Simulation summary

compound	space group	system	functional	remark	result	measured
ordered Ga0.75Al0.25As	R3m, No. 160	-	GFN1-xTB (tight binding)	-	wavenumber of the lowest-lying optical phonon at the Brillouin zone centre (negative if imaginary) 39.37 1/cm	-
ZnTiN2	I-42d	+4.5% biaxial strain in the (001) plane	PET-OMat-S (machine-learned potential)	-	atomic volume 12.6 Å³/atom	-
VNbN2	Imm2, No. 44	+2.4% strain along [001], no Poisson relaxation	WC	-	density of electronic states g(E) within roughly 0.2 eV on either side of the Fermi level 0.166 states/eV per atom; average Fermi velocity 2.615 10⁵ m/s	-
NaGeSb	P3m1, No. 156	-	MACE-MPA-0 (machine-learned potential)	-	formation enthalpy -0.17 eV atom⁻¹	-
Al3Rh2Ti	P4/mmm, No. 123	biaxially strained by +1.5% in the (001) plane	MS-PBEl	-	calculated E_gap 0.00 eV	-
BaC2N2Se2	C2/c, No. 15	-	G0W0+BSE	-	electron–hole binding energy of the lowest direct excitonic state 1.692 eV; energy of the first bright exciton 5.231 eV; n at 589 nm including e–h interaction 1.879	-
ScBiS2	C2/c	-	SevenNet-0 (machine-learned potential)	-	atomic volume 24.2 Å³/atom	-
Pt	Cmcm, No. 63	-	HSE06 hybrid DFT	-	density of electronic states g(E) within roughly 0.2 eV on either side of the Fermi level 1.064 states/eV per atom; average Fermi velocity 7.221 10⁵ m/s	-
TiW3CN3	P4mm, No. 99	at the lattice parameters of Hf3TiCN3	r2SCAN meta-GGA	-	average nearest-neighbor distance 2.101 Å; mean distance d_avg of the 6 nearest atoms from the W site 2.276 Å	-
CaSrNCl	P63mc, No. 186	-	r2SCAN+D4	-	static dielectric constant ε0 12.9	-
Cd3S2Se	Immm, No. 71	-	CHGNet 0.3.0 (machine-learned potential)	-	atomic volume 21.9 Å³/atom	-
AgMnSc2C	P4/mmm, No. 123	+1.5% axial strain in the [001] direction	DFT (PBEsol)	-	atomic volume 15.6 Å³/atom	-
rhombohedral S	R-3, No. 148	at a pressure of 0.5 GPa	vdW-DF3-opt1	without LO-TO splitting	highest-frequency Γ mode without LO–TO splitting 434 1/cm	S (R-3) at ambient pressure: highest zone-centre phonon 471 cm⁻¹ (183 K, Raman)
TiRb2Cl2Br4	C2/m, No. 12	-	r2SCAN meta-GGA	-	atomic volume 30.9 Å³/atom	-
ZrPdAuAl	Imm2	-	r2SCAN meta-GGA	-	atomic volume 17.3 Å³/atom	-
Fe3Ge	Fm-3m, No. 225	biaxially strained by +3% in the (110) plane	HISS	doubtful: the cells may be in different spin or electronic states, so their differences needn't come from the stated change	magnetization M 2.13 Bohr magnetons per atom	unstrained Fe3Ge (Fm-3m): saturation moment per atom 1.323 μB (saturation magnetisation)
Ni7Fe	Fm-3m, No. 225	at the lattice parameters of FePd7	DFT (PBEsol)	-	wavenumber of the lowest-lying optical phonon at the Brillouin zone centre (negative if imaginary) 64.62 1/cm	-
RuLaBa2O6	R-3, No. 148	biaxially strained by +1.5% in the (0001) plane	HSE06 hybrid DFT	not the ground state	magnetization M 0.30 Bohr magnetons per atom	-
KCs2OI	P4/mmm, No. 123	-	SevenNet-l3i5 (machine-learned potential)	without LO-TO splitting	highest-frequency Γ mode without LO–TO splitting 192 1/cm	-
LaBa2SbO6	Fm-3m, No. 225	at the lattice parameters of Ba2HoSbO6	HSE06+BSE	-	n at 589 nm including e–h interaction 2.059	-
ordered Sn0.5Ge0.25Si0.25	P-4m2, No. 115	biaxially strained by -1% in the (001) plane	revTPSS	-	energy difference ΔE with respect to the unstrained lattice 1.631 meV atom⁻¹; mean in-plane stress (negative in compression) -0.959 GPa	-
NbTaHf2Ge2	Immm, No. 71	under +4.5% shear between [001] and [010]	r2SCAN+D3(BJ)-ATM+SOC	-	density of electronic states g(E) within roughly 0.2 eV on either side of the Fermi level 0.429 states/eV per atom; energy difference ΔE with respect to the unstrained lattice 9.714 meV atom⁻¹; shear stress τ 3.823 GPa	-
RhRuP	F-43m, No. 216	-	PET-OMAD-S (machine-learned potential)	-	G_VRH 64.29 GPa; VRH-averaged elastic modulus E 175.2 GPa; elastic tensor component C11 445.5 GPa; elastic tensor component C12 95.26 GPa; elastic tensor component C44 27.77 GPa; VRH Poisson's ratio 0.362	-
SeS	P1, No. 1	(010) biaxial strain, ε∥ = +3%, ε⊥ = 0	r2SCAN+D3(BJ)	doubtful: it relaxed to a cell whose proportions differ from the given one's by over 8%; without LO-TO splitting	highest-frequency Γ mode without LO–TO splitting 429 1/cm	-